{"formula": "AgAlC4N4", "sg": "P-43m", "xc": "DFT-r2SCAN", "remark": "without LO-TO splitting", "highest zone-center phonon [cm⁻¹]": 2280}
{"formula": "MgZn6Se5Te2", "sg": "R3m, no. 160", "xc": "DFT-r2SCAN", "formation energy [eV per atom]": -0.80}
{"formula": "Nb4Au3", "sg": "P6/mmm, no. 191", "case": "fixed Nb4Cu3 cell", "xc": "DFT-HSE06", "computed band gap [eV]": 0.00}
{"formula": "K2PdS2", "sg": "Cmc21, no. 36", "xc": "DFT (LDA)", "electron effective mass [electron masses]": 0.72}
{"formula": "YCoAl5", "sg": "P4/mmm", "case": "on the lattice of ScCoAl5", "xc": "HSE12s+SOC", "density of states within about 0.2 eV of the Fermi level [states/eV per atom]": 0.223}
{"formula": "Sn4ZnSe5", "sg": "I4, no. 79", "xc": "DFT (LDA)", "volume [Å³ per atom]": 24.5}
{"formula": "ScAlN2", "sg": "P2/m", "xc": "DFT-r2SCAN", "computed smallest direct gap [eV]": 1.180}
{"formula": "Mo6RhCu", "sg": "Pm-3, no. 200", "xc": "DFT-PBEsol", "volume [Å³ per atom]": 14.7}
{"formula": "BaMg2Cu2", "sg": "Fmmm, no. 69", "xc": "DFT-PBEsol", "volume [Å³ per atom]": 22.7}
{"formula": "HgZn2Se3", "sg": "Cc, no. 9", "xc": "DFT (LDA)", "hole mass (harmonic mean over directions) [m_e]": 0.115}
{"formula": "ordered Hg0.5Zn0.5Se", "sg": "P-4m2, no. 115", "case": "external pressure of 4.5 GPa", "xc": "DFT-r2SCAN", "change in volume [%]": -6.479}
{"formula": "zinc-blende boron phosphide", "sg": "F-43m, no. 216", "xc": "r²SCAN+D3(BJ)-ATM", "remark": "without LO-TO splitting", "highest zone-center phonon [cm⁻¹]": 826, "expt.": "highest zone-centre phonon 794 cm⁻¹ (zinc blende, 300 K, Raman scattering)"}
{"formula": "Pd2AgAu", "sg": "P2/m", "xc": "PBEsol+DMFT", "largest lasting moment of a d shell in the paramagnet [μB]": 0.035, "largest instantaneous moment of a d shell [μB]": 0.646, "mass enhancement of the quasiparticles": 1.064}
{"formula": "CsYTlInI6", "sg": "R3", "xc": "DFT-r2SCAN", "mean electronic relative permittivity": 3.927, "long-wavelength refractive index (mean over directions)": 1.982}
{"formula": "Sr2MnZnO2Te2", "sg": "Cm", "xc": "DFT-PBEsol", "hole mass (harmonic mean over directions) [m_e]": 1.236, "shear modulus (Hill average) [GPa]": 24.32, "Young's modulus (Hill average) [GPa]": 63.00, "highest zone-centre vibration of the computed cell [cm⁻¹]": 597.9, "largest spin moment on one atom [μB]": 3.497, "Poisson's ratio (Hill average)": 0.295}
{"formula": "Na2HgSnS3Te", "sg": "Cm, no. 8", "xc": "DFT-PBEsol", "computed smallest direct gap [eV]": 0.706}
{"formula": "TiCoSi", "sg": "P4/nmm, no. 129", "case": "external pressure of 10 GPa", "xc": "DFT-r2SCAN", "volume [Å³ per atom]": 12.5}
{"formula": "PtIn2", "sg": "Fm-3m", "case": "+1.2% biaxial strain in the (111) plane", "xc": "DFT-HSE06", "computed band gap [eV]": 0.00}
{"formula": "Ni2PbO4", "sg": "Fd-3m, no. 227", "xc": "PBEsol+SOC", "magnetic moment [μB per atom]": 0.43}
{"formula": "BaCd2", "sg": "Fd-3m, no. 227", "xc": "DFT-r2SCAN", "formation energy [eV per atom]": -0.31}
{"formula": "Gd3C", "sg": "Immm, no. 71", "xc": "PET-OMat-S (machine-learned potential)", "lowest optical phonon at the zone centre (negative if imaginary) [cm⁻¹]": 80.58}
{"formula": "AgHS", "sg": "Aem2", "case": "+1.5% biaxial strain in the (100) plane, other dimensions held", "xc": "r²SCAN+D3(BJ)", "remark": "doubtful: it relaxed to a cell whose proportions differ from the given one's by over 8%", "lowest optical phonon at the zone centre (negative if imaginary) [cm⁻¹]": 49.93}
{"formula": "BaCu2HfS4", "sg": "I222, no. 23", "case": "-2.4% strain applied along the [100] axis", "xc": "WC", "computed smallest direct gap [eV]": 1.654}
{"formula": "PdCo8", "sg": "I4/mmm, no. 139", "case": "ε_biax = +1% in the (001) plane", "xc": "r²SCAN+rVV10", "density of states within about 0.2 eV of the Fermi level [states/eV per atom]": 0.725, "spin polarisation near the Fermi level [%]": -63.90, "largest spin moment on one atom [μB]": 1.978, "energy relative to the unstrained cell [meV/atom]": 1.437, "mean in-plane stress, positive in tension [GPa]": 1.968}